BEEF-vdW gives CuAl (space group Pm-3m) (+2.4% biaxial strain in the (001) plane) (remark: without LO-TO splitting) a highest Γ-point phonon frequency of 248 cm-1.
r²SCAN gives SiC (space group Imm2) (ε_biax = -0.8% in the (100) plane) (remark: without LO-TO splitting) a highest Γ-point phonon frequency of 920 cm-1. Experiment gives unstrained SiC (3C (zinc blende), F-43m) a highest zone-centre phonon of 797.5 cm⁻¹ (292 K, FTIR reflectance).
CHGNet 0.3.0 (machine-learned potential) gives BaPt2Zn2 (space group I4/mmm) (at 2 gigapascals) (remark: without LO-TO splitting) a highest Γ-point phonon frequency of 139 cm-1.
rVV10 predicts that CdPb2I6 (space group C2/m) (remark: without LO-TO splitting) has a highest Γ-point phonon frequency of 114 cm-1.
GGA-PBEsol predicts that ordered Ta0.5Nb1.5CAs (space group P3m1) (remark: without LO-TO splitting) has a highest Γ-point phonon frequency of 635 cm-1.
HSE predicts that Ti2Te (space group P6_3/mmc) (remark: without LO-TO splitting) has a highest Γ-point phonon frequency of 336 cm-1.
MACE-MPA-0 (machine-learned potential) gives Ba2SnPbO6 (space group C2/m) (uniaxially strained by +2% along [100], zero transverse strain) (remark: without LO-TO splitting) a highest Γ-point phonon frequency of 612 cm-1.
PET-OMat-S (machine-learned potential) predicts that Pb3Hg2Se3Te2 (space group Cm) (remark: without LO-TO splitting) has a highest Γ-point phonon frequency of 147 cm-1.
MACE-MPA-0 (machine-learned potential) gives Ba2Au2Sn (space group Immm) (+1.5% biaxial strain in the (100) plane) (remark: without LO-TO splitting) a highest Γ-point phonon frequency of 83 cm-1.
rVV10 predicts that Ta2Se (space group P4/nmm) (remark: without LO-TO splitting) has a highest Γ-point phonon frequency of 203 cm-1.
GGA-PBEsol predicts that LaSe2 (space group Immm) (+2.25% equibiaxial strain in (010), other strain components zero) (remark: without LO-TO splitting) has a highest Γ-point phonon frequency of 280 cm-1.
rVV10 predicts that HfPt4Se9Te (space group P3m1) (remark: without LO-TO splitting) has a highest Γ-point phonon frequency of 213 cm-1.
r²SCAN gives Cu2SnTe3 (space group Imm2) (+3% biaxial strain in the (010) plane) (remark: without LO-TO splitting) a highest Γ-point phonon frequency of 179 cm-1.
r²SCAN predicts that 2H-CuAlO2 (space group P63/mmc) (+2% biaxial strain in the (11-20) plane) (remark: without LO-TO splitting) has a highest Γ-point phonon frequency of 835 cm-1. When unstrained CuAlO2 (delafossite 3R, R-3m) is measured, the highest zone-centre phonon is 773 cm⁻¹ (powder, 300 K, Raman spectroscopy).
HSE gives Zr2CuSn (space group P4/mmm) (on the lattice of Ti2CuSn) (remark: without LO-TO splitting) a highest Γ-point phonon frequency of 300 cm-1.
HISS predicts that HfZrSi (space group P4/nmm) (at the lattice parameters of HfTiSi) (remark: without LO-TO splitting) has a highest Γ-point phonon frequency of 422 cm-1.
GGA-PBEsol gives Fe5Ge (space group P-3m1) (remark: without LO-TO splitting) a highest Γ-point phonon frequency of 297 cm-1.
GGA-PBEsol gives AlB3N4 (space group P-4m2) (at 3 gigapascals) (remark: without LO-TO splitting) a highest Γ-point phonon frequency of 1169 cm-1.
PET-OMat-S (machine-learned potential) predicts that MoSi2-type Ti2Pd (space group I4/mmm) (remark: without LO-TO splitting) has a highest Γ-point phonon frequency of 310 cm-1.
PET-OMAD-S (machine-learned potential) predicts that ordered TaW0.5Mo0.5 (space group P4/mmm) (remark: without LO-TO splitting) has a highest Γ-point phonon frequency of 228 cm-1.
r²SCAN+D3(BJ) predicts that InGeS3 (space group P-31m) (remark: without LO-TO splitting) has a highest Γ-point phonon frequency of 393 cm-1.
MACE-MPA-0 (machine-learned potential) predicts that CaTaO3 (space group R3c) (remark: without LO-TO splitting) has a highest Γ-point phonon frequency of 645 cm-1.
GGA-PBEsol gives Sr2GeTe2F2 (space group P-4m2) (remark: without LO-TO splitting) a highest Γ-point phonon frequency of 267 cm-1.
GGA-PBEsol predicts that BeMgGe2As4 (space group I-42m) (remark: without LO-TO splitting) has a highest Γ-point phonon frequency of 517 cm-1.